[r²SCAN] SnWO3F2 [No. 1]: V/N = 16 Å3/atom
[r²SCAN] Li2P2S6 [No. 12]: V/N = 21 Å3/atom [experiment: volume = 20.67 Å³/atom (diffraction)]
[r²SCAN] LiSnP [P3m1]: V/N = 23 Å3/atom
[r²SCAN] Cs2ZrSeCl4 [Cmcm]: V/N = 37 Å3/atom
[r²SCAN] TaSbO4 [No. 14]: V/N = 14 Å3/atom [experiment: TaSbO4 (Pnna): volume = 13.37 Å³/atom (diffraction)]
[r²SCAN] Nb2N3 (niobium nitride) [No. 71]: V/N = 12 Å3/atom
[r²SCAN] Cu2Ge3As4 [I-4m2]: V/N = 21 Å3/atom
[HSE06] Li4BeP2 [R3m]: V/N = 13 Å3/atom
[HSE06] Mg7H10F4 [No. 12]: V/N = 16 Å3/atom
[GGA-PBE] Pd-Ga compound Pd5Ga3 [No. 65]: V/N = 15 Å3/atom [experiment: Pd5Ga3 (Pbam): volume = 14.35 Å³/atom (diffraction)]
[r²SCAN] LiLu2O2N [No. 164]: V/N = 12 Å3/atom
[rev-vdW-DF2] Bi4SnTe7 [P-3m1]: V/N = 34 Å3/atom